Simulation summary

At the r²SCAN+D3(BJ)-ATM level, phosphorus substituting for oxygen (PO) (next to 1 Hf and 2 Ti) in HfTi2GeO8 (Immm, No. 71) (1 in 32) shows a computed maximum bandgap in the neighbourhood of the Fermi energy of 1.172 eV and a computed gap between the highest occupied and lowest unoccupied levels of 1.172 eV. At the DFT-PBEsol level, the (100) face of potassium titanium fluoride K2TiF5 (Immm, No. 71) (9.9 Å film) shows a maximum site-projected spin moment of 0.811 Bohr magnetons. At the DFT-r2SCAN level, oxygen substituting for carbon (OC) (next to 6 Zr) in ZrTaCSn (P-3m1, No. 164) (1 in 8) shows an a-axis length of 3.310 Å, a unit-cell parameter c of 14.10 Å, a mean dopant–neighbour distance over the 6 closest atoms of 2.324 Å and an atomic volume change ΔΩ/Ω_0 of -0.659 %. According to r²SCAN+D3(BJ), a neutral tellurium vacancy defect (VTe) (site 3 of 8) in hafnium zirconium platinum telluride HfZr2PtTe8 (P3m1, No. 156) (36-atom cell) has an electronic DOS in a window of about ±0.4 eV centered on the Fermi energy of 0.369 states/eV per atom. According to DFT-r2SCAN, the (11-20) surface of Tl2MnSnCl6 (R-3) (11.1 Å film) (remark: not the ground state) has a mean NN distance of 2.627 Å, a slab thickness between the outermost nuclei of 10.30 Å and a shortest interatomic distance d_min of 2.369 Å. At the WC level, the (11-20) face of TiPd4Al3 intermetallic (R-3m, No. 166) (6.5 Å film) (remark: doubtful: it includes the strain energy of another functional's geometry) shows an E_surf of 1.6 J m-2. According to vdW-DF-C09, nickel substituting for copper (NiCu) in La2Pd3CuAl4 intermetallic (P-4m2, No. 115) (1 in 4) (remark: doubtful: it includes the strain energy of another functional's geometry) has a substitution energy E_sub of -0.3 eV. According to DFT-r2SCAN, the sodium tin selenide Na4SnSe4 (P-421c, No. 114) has an a-axis length of 8.160 Å, a unit-cell parameter c of 7.282 Å, a density ρ of 3.607 g/cm3, a mean NN distance of 2.708 Å and a shortest interatomic distance d_min of 2.542 Å. Measurements on it find a = 8.167 Å (single crystal, 296 K, single-crystal X-ray diffraction). Measurements on Na4SnSe4 (tetragonal) find a density of 3.61 g/cm³ (single crystal, calculated from X-ray cell). At the DFT-HSE06 level, the (11-20) surface of beta-Nb2C (P-31m) (10.8 Å film) shows a computed band gap of 0.0 eV. Experiment gives bulk NbC0.5 (alloy, orthorhombic) a band gap of 0 eV (a metal, no gap). At the DFT-HSE06 level, the (010) face of nickel vanadium selenide NiV2Se4 (C2/m, No. 12) (5.0 Å film) shows an electronic DOS in a window of about ±0.2 eV centered on the Fermi energy of 0.368 states/eV per atom. At the r²SCAN+SOC level, a neutral magnesium vacancy defect (VMg) in Sr3Mg2In9 intermetallic (C2/m, No. 12) (28-atom cell, from the pure elements) (remark: doubtful: it includes the strain energy of another functional's geometry) shows a defect formation energy of 0.4 eV. At the AM05 level, a neutral native magnesium interstitial (Mg_i) in KMg4Bi3 intermetallic (P4/mmm, No. 123) (32-atom cell, from the pure elements) (remark: doubtful: it includes the strain energy of another functional's geometry) shows a defect formation energy of 0.7 eV.